Formula	Symmetry	Case	Method	Remark	Result	experimental value
Lu2Si2Se7	C2/m, monoclinic	-	HSE06 hybrid DFT	doubtful: it includes the strain energy of another functional's geometry	enthalpy of formation -1.0 eV/atom	-
BaAu2InS4	I222, orthorhombic	-	DFT (PBEsol)	-	frequency of the lowest Γ-point optical mode (negative values denote imaginary frequencies) 43.14 cm-1	-
ordered InSe0.75S0.25	R3m, rhombohedral	-	HSE06+D3(BJ)	-	calculated energy band gap 1.2 eV	-
Ta2W2Se6TeS	Cm, monoclinic	-	rVV10	doubtful: the cell and its end members may not have kept one structure	mixing enthalpy with respect to Pm TaWSe3Te and Pm TaWSe3S 0.085 meV per atom	-
Mg2SnTe3	Immm, orthorhombic	-	r2SCAN meta-GGA	-	Hill shear modulus 28.06 GPa; modulus of elasticity (Hill average) 70.38 GPa; Poisson's ratio from the Hill-averaged bulk and shear moduli 0.254; longitudinal wave speed cL in a polycrystal 3.997 km s⁻¹; aggregate shear-wave velocity VS 2.294 km s⁻¹	-
ZrTi3Ag2Cu2	I4mm, tetragonal	-	PET-OMat-S (machine-learned potential)	-	bulk modulus K 112 GPa	-
ordered BeBr1.5I0.5	Cm, monoclinic	-	r²SCAN+D3(BJ)	-	direction-averaged hole mass mh (harmonic mean) 2.666 mₑ	-
anti-NiAs-type niobium(III) nitride	-	-	DFT (PBEsol)	-	bulk modulus K 343 GPa	NbN (hexagonal epsilon-NbN, P63/mmc): bulk modulus 373.3 GPa (ceramic, 300 K, ultrasonic interferometry)
NaLiZnTe2	P3m1, trigonal	-	r2SCAN meta-GGA	-	enthalpy of formation -0.9 eV/atom	-
BaNi2P2	I4/mmm, tetragonal	at a pressure of 3 GPa	CHGNet 0.3.0 (machine-learned potential)	-	atomic volume 18 Å³/atom	-
ZrV3C4	Pm-3m	-	RPA@r²SCAN	doubtful: it includes the strain energy of another functional's geometry	enthalpy of formation -0.4 eV/atom	-
NaCa3Zn2	P4mm	on the lattice of SrCa3Zn2	r2SCAN meta-GGA	-	calculated energy band gap 0.0 eV	-
monoclinic Cu2SiS3	-	+3% biaxial (001) strain at constant perpendicular cell length	r2SCAN meta-GGA	-	frequency of the lowest Γ-point optical mode (negative values denote imaginary frequencies) 59.57 cm-1; average ε∞ 7.774; orientationally averaged refractive index in the long-wavelength limit 2.788	-
WTa3	Cmmm, orthorhombic	-	r²SCAN+SOC	-	atomic volume 17 Å³/atom	-
HfSiC2	P6_3mc, hexagonal	-	r2SCAN meta-GGA	-	enthalpy of formation -0.2 eV/atom	-
spinel dimagnesium silicate	-	uniaxial strain ε = -3% along [111]	r2SCAN meta-GGA	-	calculated energy band gap 6.0 eV	unstrained Mg2SiO4 (forsterite, Pnma): band gap 8.7 eV (300 K, normal-incidence specular reflectance)
ordered ZrGa0.5Al1.5	R-3m, rhombohedral	-	r2SCAN meta-GGA	-	volumetric mass density 5.315 g/cc; average distance from each atom to its closest neighbor 2.786 Å; unit-cell edge length a 5.291 Å; lattice parameter c 12.88 Å; average nearest-neighbor distance at the 16-coordinate Zr site 3.130 Å	-
Fr2MoAgCl6	Fm-3m, cubic	-	DFT (PBEsol)	-	frequency of the lowest Γ-point optical mode (negative values denote imaginary frequencies) 40.56 cm-1	-
LaY2Cd	P4/mmm, tetragonal	-	DFT (PBEsol)	-	bulk modulus K 39 GPa	-
Hf3Bi2	R-3m, rhombohedral	-	PET-OMat-S (machine-learned potential)	-	Hill shear modulus 38.24 GPa; modulus of elasticity (Hill average) 98.67 GPa; elastic constant C11 131.2 GPa; elastic constant C12 55.74 GPa; elastic constant C13 52.96 GPa; elastic constant C33 120.9 GPa	-
RaAu2I6	I4/mmm, tetragonal	-	PET-MAD-S 1.6 (machine-learned potential)	-	frequency of the lowest Γ-point optical mode (negative values denote imaginary frequencies) 33.22 cm-1	-
CaZn2Al2	P4/nmm, tetragonal	-	BEEF-vdW	-	enthalpy of formation -0.2 eV/atom	-
LiC2O2	C2/m, monoclinic	-	r2SCAN meta-GGA	without LO-TO splitting	highest Γ-point phonon frequency 1851 cm-1	-
Cu2Ga2SeTe3	C2, monoclinic	-3.6% biaxial strain parallel to (001)	r2SCAN meta-GGA	without LO-TO splitting	highest Γ-point phonon frequency 239 cm-1	-
tungsten monohydride	P6_3/mmc, hexagonal	-	HSE06 hybrid DFT	-	frequency of the lowest Γ-point optical mode (negative values denote imaginary frequencies) 146.2 cm-1	-
HgGaAsS	R3m, rhombohedral	-	HSE06 hybrid DFT	-	calculated lowest direct band-gap energy E_dir 0.836 eV; direction-averaged hole mass mh (harmonic mean) 0.147 mₑ	-
CaPb2SnTe4	P4/mmm, tetragonal	-1.2% biaxial strain parallel to (001)	DFT (PBEsol)	-	atomic volume 32 Å³/atom	-
InSn3C3N	Pm	-	HSE06 hybrid DFT	-	calculated lowest direct band-gap energy E_dir 1.359 eV	-
CsRbLi4P2	Pmm2, orthorhombic	-	rVV10+SOC	-	Hill shear modulus 12.49 GPa; modulus of elasticity (Hill average) 31.55 GPa; frequency of the highest optical mode at Γ in the computed cell 455.6 cm-1; Poisson's ratio from the Hill-averaged bulk and shear moduli 0.263; longitudinal wave speed cL in a polycrystal 3.832 km s⁻¹; aggregate shear-wave velocity VS 2.173 km s⁻¹	-
HfMoSe4	C2/m, monoclinic	-	r²SCAN+rVV10	-	enthalpy of formation -1.0 eV/atom	-
CsAgSe	P4/nmm	-	PET-MAD-S 1.6 (machine-learned potential)	-	elastic constant C44 9.87 GPa; Poisson's ratio from the Hill-averaged bulk and shear moduli 0.291; longitudinal wave speed cL in a polycrystal 2.543 km s⁻¹; aggregate shear-wave velocity VS 1.380 km s⁻¹; elastic Debye temperature θD 146.5 K	-
MgSc2GeO6	P-3m1, trigonal	-0.8% biaxial strain parallel to (0001)	rigid-ion Morse (force field)	-	frequency of the lowest Γ-point optical mode (negative values denote imaginary frequencies) -58.82 cm-1	-